{"formula": "Eu2HOBr", "sg": "Cmme, No. 67", "xc": "r2SCAN meta-GGA", "volume [Å³/atom]": 21.0}
{"formula": "Fe10Co2P5", "sg": "C2/m, No. 12", "xc": "r2SCAN meta-GGA", "volume [Å³/atom]": 11.4}
{"formula": "LiNiCuGe", "sg": "F-43m, No. 216", "xc": "r2SCAN meta-GGA", "volume [Å³/atom]": 11.7}
{"formula": "kesterite AZTS", "xc": "r2SCAN meta-GGA", "volume [Å³/atom]": 23.0}
{"formula": "Co2In2Cr7S16", "sg": "R3m", "xc": "r2SCAN meta-GGA", "volume [Å³/atom]": 18.9}
{"formula": "HfSCl", "sg": "Pmmn, No. 59", "xc": "HSE06+D3", "volume [Å³/atom]": 20.8}
{"formula": "Rb2Li3GaO4", "sg": "Ibam, No. 72", "xc": "r2SCAN meta-GGA", "volume [Å³/atom]": 13.5}
{"formula": "Ba(OH)2·H2O", "sg": "Pmc21", "xc": "r2SCAN+rVV10", "volume [Å³/atom]": 10.4}
{"formula": "K2ZnSiTe4", "sg": "I-4", "xc": "r2SCAN meta-GGA", "volume [Å³/atom]": 35.4}
{"formula": "BaDy2NiO5", "sg": "Immm", "xc": "r2SCAN+U", "volume [Å³/atom]": 13.6, "experiment": "volume 13.75 Å³/atom (diffraction)"}
{"formula": "TiPt2", "sg": "P6422", "xc": "DFT (PBE)", "volume [Å³/atom]": 15.8}
{"formula": "Sr2CaZnSn2", "sg": "Pmc21", "xc": "HSE06 hybrid DFT", "volume [Å³/atom]": 30.9}
{"formula": "cobaltous chloride", "sg": "Cmce, No. 64", "xc": "r2SCAN+rVV10", "volume [Å³/atom]": 20.7, "experiment": "CoCl2 (R-3m): volume 21.09 Å³/atom (diffraction)"}
{"formula": "tungsten monocarbide", "sg": "Fm-3m, No. 225", "xc": "r2SCAN meta-GGA", "volume [Å³/atom]": 10.4, "experiment": "WC (P-6m2): volume 10.38 Å³/atom (300 K, diffraction)"}
{"formula": "Cu2TiTe3", "sg": "C2/m, No. 12", "xc": "DFT (PBE)", "volume [Å³/atom]": 23.9, "experiment": "volume 22.98 Å³/atom (diffraction)"}
{"formula": "ferric fluoride", "sg": "R3, No. 146", "xc": "r2SCAN+U", "volume [Å³/atom]": 12.3, "experiment": "FeF3 (R-3c): volume 12.98 Å³/atom (diffraction)"}
{"formula": "LiV4O8", "sg": "P1, No. 1", "xc": "HSE06 hybrid DFT", "volume [Å³/atom]": 9.4}
{"formula": "MgSc2O4", "sg": "Fd-3m, No. 227", "xc": "r2SCAN meta-GGA", "volume [Å³/atom]": 11.9}
{"formula": "BeCO3", "sg": "Ama2", "xc": "r2SCAN0", "volume [Å³/atom]": 10.2}
{"formula": "lithium aluminum diselenide", "sg": "Pmc21, No. 26", "xc": "HSEsol", "volume [Å³/atom]": 22.6}
{"formula": "Li4Sr3Ti2N6", "sg": "C2/m, No. 12", "xc": "r2SCAN meta-GGA", "volume [Å³/atom]": 13.5}
{"formula": "CaIn2As2", "sg": "R-3m, No. 166", "xc": "r2SCAN+rVV10", "volume [Å³/atom]": 26.5}
{"formula": "TaO2Cl2", "sg": "P-1", "xc": "r2SCAN+rVV10", "volume [Å³/atom]": 18.2}
{"formula": "Nb5GeB2", "sg": "I4/mcm", "xc": "r2SCAN meta-GGA", "volume [Å³/atom]": 14.4}
{"formula": "U2PtC2", "sg": "I4/mmm, No. 139", "xc": "DFT (PBEsol)", "volume [Å³/atom]": 15.0}
{"formula": "uranium nitride bromide", "sg": "P63/mmc, No. 194", "xc": "r2SCAN+rVV10", "volume [Å³/atom]": 20.2, "experiment": "UNBr (P4/nmm): volume 20.61 Å³/atom (diffraction)"}
{"formula": "YNI", "sg": "P21/c, No. 14", "xc": "r2SCAN+rVV10", "volume [Å³/atom]": 24.1}
{"formula": "CsCl-type ScPt", "xc": "DFT (PBE)", "volume [Å³/atom]": 18.0, "experiment": "volume 17.45 Å³/atom (diffraction)"}
{"formula": "Li3Be2F7", "sg": "R-3, No. 148", "xc": "r2SCAN meta-GGA", "volume [Å³/atom]": 11.4}
{"formula": "Mg2Pd3Zn2Pb", "sg": "P63/mmc, No. 194", "case": "spin polarization neglected", "xc": "r2SCAN meta-GGA", "volume [Å³/atom]": 17.9}
{"formula": "Li6TiI8", "sg": "Fm-3m, No. 225", "xc": "r2SCAN meta-GGA", "volume [Å³/atom]": 29.0}
{"formula": "Pd2ZrSn", "sg": "Fm-3m", "xc": "DFT (PBE)", "volume [Å³/atom]": 18.3}